Simulation summary

PBE+U predicts that LiFe3F7 [No. 15] has a highest spin moment of any atom of 3.790 Bohr magnetons.
r²SCAN gives a sheet of CuNiO4 (+3% biaxial strain in its plane) a highest spin moment of any atom of 0.360 Bohr magnetons, a strain-induced change in total energy of 19.75 meV per atom and an average in-plane stress (tensile positive) of 4.339 N/m.
GGA-PBEsol gives Sr2TiMnO6 [P4/mmm] (-1.2% uniaxial strain along [110]) (remark: not the ground state) a highest spin moment of any atom of 2.318 Bohr magnetons, a strain-induced change in total energy of 1.538 meV per atom and a uniaxial stress σ (positive in tension) of -3.556 GPa.
PBEsol+U predicts that an atomically thin sheet of MnPS3 (remark: not the ground state) has a highest spin moment of any atom of 4.512 Bohr magnetons.
GGA-PBE gives Ni2GeAs [Pmmn] a highest spin moment of any atom of 0.000 Bohr magnetons.
HSE predicts that an atomically thin sheet of CrGaS2I2 has a highest spin moment of any atom of 3.022 Bohr magnetons.
PBE+D2 predicts that FeCl2 [No. 12] (remark: not the ground state) has a highest spin moment of any atom of 3.433 Bohr magnetons. Experimentally, FeCl2 (hexagonal, R-3m) has an ordered moment of 4.4 μB (for Fe, neutron diffraction).
SCAN gives CrI2 [No. 4] (under biaxial strain of +1.5% in the (010) plane) a highest spin moment of any atom of 3.805 Bohr magnetons. Experiment gives unstrained CrI2 (Cmc21) an ordered moment of 2.95 μB (for Cr, 8 K, time-of-flight neutron powder diffraction).
GGA-PBEsol predicts that Ti3VO8 [No. 21] ([100] axis strained uniaxially by -3%) has a highest spin moment of any atom of 0.840 Bohr magnetons, a strain-induced change in total energy of 5.210 meV per atom and a uniaxial stress σ (positive in tension) of -4.800 GPa.
PBE+U predicts that K2V5O10 [P1] has a highest spin moment of any atom of 1.830 Bohr magnetons.
r²SCAN predicts that NaMn3Fe2O8 [No. 160] has a highest spin moment of any atom of 4.130 Bohr magnetons.
PBE+U predicts that Mn4PdO5 [P2/m] has a highest spin moment of any atom of 4.560 Bohr magnetons.